Simulation summary

Compound & Symmetry & System & Method & Result & measured \\
\hline
cubic Mg$_{2}$NiCu & No. 225 & - & vdW-DF-C09 & heat of formation -0.07 eV atom⁻¹ & - \\
CsLiSe & P4/nmm & - & DFT-PBEsol & volume 28.0 Å3/atom & - \\
epsilon-Ag3Sn & Pmmn & - & PET-MAD-S 1.6 (machine-learned potential) & volume 18.9 Å3/atom & volume 18.49 Å³/atom (diffraction) \\
tetragonal TiNbAu & No. 129 & - & DFT-PBEsol & density of states within about 0.2 eV of the Fermi energy 0.909 states/eV per atom & - \\
Rb2PdF6 & P-3m1 & - & SevenNet-l3i5 (machine-learned potential) & bulk modulus 20 GPa & - \\
trigonal CdHgZn$_{6}$S$_{8}$ & No. 156 & - & PET-MAD-S 1.6 (machine-learned potential) & lowest zone-center optical phonon frequency (negative if imaginary) 18.15 1/cm; κ$_{l}$,avg (300 K) 3.305 W/mK; basal-plane (⊥ c) lattice thermal conductivity at T = 300 K 4.355 W/mK; lattice thermal conductivity in the c direction at 300 K 1.205 W/mK; average κ$_{L}$ at 300 K (isotopically pure) 3.438 W/mK & - \\
triclinic MgHgIn$_{2}$F$_{10}$ & No. 2 & - & SevenNet-0 (machine-learned potential) & volume 15.5 Å3/atom & - \\
cubic NbIrSi & No. 216 & on the lattice of NbIrGe & optB88-vdW & lowest zone-center optical phonon frequency (negative if imaginary) 206.5 1/cm & - \\
CdSrO2 & R-3m & - & PET-OMat-S (machine-learned potential) & lowest zone-center optical phonon frequency (negative if imaginary) 90.45 1/cm; κ$_{l}$,avg (300 K) 4.374 W/mK; basal-plane (⊥ c) lattice thermal conductivity at T = 300 K 4.661 W/mK; lattice thermal conductivity in the c direction at 300 K 3.800 W/mK; average κ$_{L}$ at 300 K (isotopically pure) 4.404 W/mK & - \\
KAgTl2O2 & Cm & - & r2SCAN+D3(BJ)-ATM & heat of formation -0.70 eV atom⁻¹ & - \\
trigonal Cd$_{2}$Be$_{2}$SeTe$_{3}$ & No. 156 & - & DFT-PBEsol & lowest zone-center optical phonon frequency (negative if imaginary) 28.59 1/cm & - \\
tetragonal MgZnSeS & No. 109 & - & PET-MAD-S 1.6 (machine-learned potential) & lowest zone-center optical phonon frequency (negative if imaginary) -70.97 1/cm & - \\
monoclinic Ga$_{4}$Al$_{3}$N$_{5}$P$_{2}$ & No. 8 & - & DFT-r2SCAN & unit-cell edge length a 24.47 Å; lattice parameter b 3.344 Å; unit cell dimension c 4.619 Å; theoretical density 4.397 g cm⁻³; average distance from each atom to its closest neighbor 1.973 Å; lattice angle β of the conventional cell 100.7 deg & - \\
rhombohedral ScGaN$_{2}$ & No. 166 & +2.4% uniaxial strain along [11-20] & WC & theoretical lowest direct bandgap 2.655 eV & - \\
rhombohedral Cd$_{5}$SSe$_{3}$Te & No. 160 & -2.4% uniaxial strain along [11-20] & Stillinger-Weber (force field) & lowest zone-center optical phonon frequency (negative if imaginary) 37.73 1/cm & - \\
trigonal Na$_{2}$PdF$_{6}$ & No. 164 & - & DFT-HSE06 & theoretical lowest direct bandgap 4.349 eV & - \\
monoclinic Sn$_{6}$Si$_{5}$Ge & No. 8 & - & r2SCAN+D3(BJ) & volume 26.9 Å3/atom & - \\
trigonal CsYSnCl$_{6}$ & No. 149 & -2.25% biaxial strain in the (0001) plane & DD-RSH-CAM & theoretical E$_{gap}$ 6.47 eV & - \\
CuAl3 & Pmmn & - & OFR2 & density of states within about 0.2 eV of the Fermi energy 0.298 states/eV per atom & - \\
Ba4AlGa3O10 & Fmm2 & - & DFT-PBEsol & volume 14.7 Å3/atom & - \\
orthorhombic NaInH$_{4}$ & No. 63 & - & r2SCAN+D3(BJ)-ATM & heat of formation -0.04 eV atom⁻¹ & - \\
monoclinic Cd$_{2}$SbAsBr$_{2}$ & No. 6 & - & r2SCAN+D3(BJ) & volume 30.8 Å3/atom & - \\
tetragonal Zr$_{4}$GeSi & No. 97 & - & rev-vdW-DF2 & density of states within about 0.4 eV of the Fermi energy 0.591 states/eV per atom & - \\
monoclinic Ba$_{2}$Ga$_{4}$Te$_{3}$Se$_{5}$ & No. 6 & - & BEEF-vdW & volume 33.3 Å3/atom & - \\
tetragonal SrAl$_{2}$S$_{4}$ & No. 97 & - & SG4 & lowest zone-center optical phonon frequency (negative if imaginary) 59.94 1/cm; average high-frequency dielectric constant 4.869; long-wavelength refractive index n$_{∞}$ averaged over polarisation directions 2.207; refractive index difference n$_{e}$ − n$_{o}$ 0.124 & - \\
tetragonal MgPt$_{2}$In & No. 123 & - & N12-SX & theoretical E$_{gap}$ 0.00 eV & - \\
cubic TaAlCo$_{4}$ & No. 216 & - & TM & heat of formation -0.22 eV atom⁻¹ & - \\
HgZn3Se4 & P-43m & - & PET-OMat-S (machine-learned potential) & volume 25.3 Å3/atom & - \\
rhombohedral AlGa$_{3}$Sb$_{3}$P & No. 160 & - & TASK & electron effective mass m* 0.17 m₀ & - \\
gamma′-Fe$_{3}$PdN & - & - & rVV10 & volume 11.7 Å3/atom & - \\
orthorhombic Re$_{2}$CoSn$_{3}$ & No. 65 & - & HSE03 & theoretical E$_{gap}$ 0.00 eV & - \\
tetragonal HfZrCo$_{2}$As$_{2}$ & No. 115 & - & PBEsol+U & elastic-constant Debye temperature T$_{D}$ 413.7 K & - \\